DFT results

DFT-PBEsol gives Mn2FePb3 [Cmmm] a net magnetization of 1.07 μB per atom.

PET-MAD-S 1.6 (machine-learned potential) gives tetragonal AgAuIn4 [P4/mbm] (2:2 superlattice) a bulk modulus K of 56 GPa.

As measured, MgS (NaCl type, Fm-3m) has a density of 2.66 g/cm³. DFT-HSE06 gives B4 MgS a ρ_calc of 2.063 g/cm^3, an average nearest-neighbor distance of 2.450 Å, a unit-cell edge length a of 4.031 Å, a c lattice constant of 6.450 Å and an avg. distance from Mg to its 4 NNs of 2.452 Å.

WC gives tetragonal SrMgCu2 [P4/mmm] an electronic DOS in a window of about ±0.4 eV centered on the Fermi energy of 0.450 states/eV per atom.

DFT-r2SCAN gives orthorhombic TaTiSi4 [F222] (1:1 superlattice) a θ_D from the mean sound velocity of 606.5 K.

When SnS2 (P63mc) is measured, the band gap is 2.22 eV (4-layer polytype, optical absorption). HSE06+D3 predicts that 4H-SnS2 has a calculated band gap of 2.31 eV.

Measurements on MnFeCoGa (F-43m) find a saturation moment per atom of 0.8025 μB (5 K, SQUID magnetometry). DFT-PBEsol gives tetragonal MnFeCoGa [I-4m2] (3:3 superlattice) (remark: doubtful) a net magnetization of 0.80 μB per atom.

DFT-r2SCAN predicts that Ba2La4FeCo [R3m] (2 + 2 superlattice) has a calculated band gap of 0.00 eV.